Simulation summary

According to HSE06+D3(BJ), cubic perovskite CsPbF3 has a theoretical minimum direct band gap of 4.028 eV. At the PET-OMat-S+D3(BJ) (machine-learned potential) level, 2H-ScCuO2 (biaxially strained by -2.4% in the (10-10) plane) (remark: without LO-TO splitting) shows a highest-frequency Γ mode without LO–TO splitting of 793 cm-1. According to GFN1-xTB (tight binding), AlB3N4 [Pmm2] (under 4.5 GPa pressure) has a cell volume per atom of 9.6 Å^3/atom. At the MACE-MPA-0 (machine-learned potential) level, TlLuS2 [R-3m] (+1% uniaxial strain along [0001]) shows a strain energy Es of 0.554 meV per atom and a σ (uniaxial, tension positive) of 0.694 GPa. According to DFT-HSE06, TiSi3O8 [P-4m2] (Pmm2 ordering) has a theoretical band-gap energy of 6.03 eV. At the PBE+D3(BJ) level, WMoS2Se2 [Pm] (biaxially strained by +3% in the (001) plane) shows an orientationally averaged effective hole mass (harmonic average) of 0.638 m_e, a strain energy Es of 24.61 meV per atom and a mean biaxial stress (tension positive) of 6.912 GPa. According to DFT-r2SCAN, LaFeSc2O6 [I-42m] (remark: not the ground state) has a net magnetization of 0.50 μ_B/atom. At the DFT-PBE level, LuTiO3Cl [C2/m] shows a cell volume per atom of 14.7 Å^3/atom. According to CHGNet 0.3.0 (machine-learned potential), HfGeO4 [R-3m] has a lowest optical-branch frequency at the BZ center (negative for an imaginary mode) of 20.22 cm-1. At the DFT (LDA) level, PdPtS4O10 [P-1] (on the lattice of PdPtSe4O10) shows a theoretical band-gap energy of 0.71 eV. According to DFT-PBE, CuInO2 [R3m] has a cell volume per atom of 14.3 Å^3/atom. Measurements on CuInO2 (R-3m) find a volume of 13.60 Å³/atom (diffraction). According to DFT-PBEsol, BaNi2Sb2O8 [R3] has a net magnetization of 0.00 μ_B/atom. At the DFT-r2SCAN level, InAu3Se2 [Pmmm] (remark: doubtful: the k-mesh, or the interpolation on it, may be too coarse) shows a density of states within about 0.2 eV of the Fermi energy of 0.329 states/eV per atom. At the DFT-PBE level, Ba2ZnBi2 [Ibam] (remark: doubtful: the gap is so narrow that the bands may be crossed or inverted) shows a theoretical band-gap energy of 0.11 eV. According to DFT-PBE, MgZr2O5 [Cmcm] has an effective mass of electrons of 1.53 m_e. According to SevenNet-0+D3(BJ) (machine-learned potential), Sr2PbSnO6 [C2/m] (remark: without LO-TO splitting) has a highest-frequency Γ mode without LO–TO splitting of 658 cm-1.